Simulation summary

Measurements on Fe (Fm-3m) find a volume of 11.89 Å³/atom (diffraction). fcc elemental iron (Fm-3m) was studied in LDA (remark: not the ground state; doubtful), where its atomic volume equals 9.6 Å³/atom.
GaSb (Fm-3m) was studied in LDA, where its atomic volume equals 23.0 Å³/atom.
Ba2SnTiO6 (P4/mmm) (-1% biaxial strain in the (110) plane) was studied in PBEsol, where its atomic volume equals 13.1 Å³/atom.
Within MACE-MPA-0 (machine-learned potential), LiAgFeTe2 (C2/m) (at 1.5 GPa) (remark: not the ground state) is found to have an atomic volume of 25.3 Å³/atom.
LaNiZn2 (Cmmm) (uniaxial strain ∥ [010]: +3.6%) was studied in PBEsol, where its atomic volume equals 18.9 Å³/atom.
D022 titanium trialuminide (I4/mmm) was studied in PBE, where its atomic volume equals 15.9 Å³/atom.
Measurements on Hg2GeSe4 (I-4) find a volume of 25.87 Å³/atom (150 K, diffraction). Hg2GeSe4 (C2) was studied in LDA, where its atomic volume equals 25.2 Å³/atom.
Within MACE-MPA-0 (machine-learned potential), MgCu3O4 (P-43m) is found to have an atomic volume of 11.9 Å³/atom.
Within LAK, ordered ZnS0.5Se0.5 (P3m1) is found to have an atomic volume of 22.1 Å³/atom.
Ba3AsSb (Pm-3m) was studied in SevenNet-0 (machine-learned potential), where its atomic volume equals 48.9 Å³/atom.
In the lab, Pd (Fm-3m) shows a volume of 14.75 Å³/atom (diffraction). dhcp Pd (P63/mmc) was studied in PBE, where its atomic volume equals 15.4 Å³/atom.
Experimentally, unstrained TaCo3 (Pm-3m) has a volume of 12.36 Å³/atom (diffraction). Within EAM (force field), L12 TaCo3 (Pm-3m) (-1.5% biaxial strain in the (110) plane) is found to have an atomic volume of 12.1 Å³/atom.
Within PBEsol, YIn3N4 (Pmmm) is found to have an atomic volume of 13.0 Å³/atom.
ordered GeS0.375Se0.25Te0.375 (C2/m) (pressurized to 6 GPa) was studied in PBEsol, where its atomic volume equals 20.4 Å³/atom.
Within PBE+D3(BJ), ScB7N8 (Cm) is found to have an atomic volume of 9.4 Å³/atom.
Within RPBE, inverse perovskite Ti3AlN (uniaxial strain ∥ [110]: +1.5%) is found to have an atomic volume of 14.4 Å³/atom.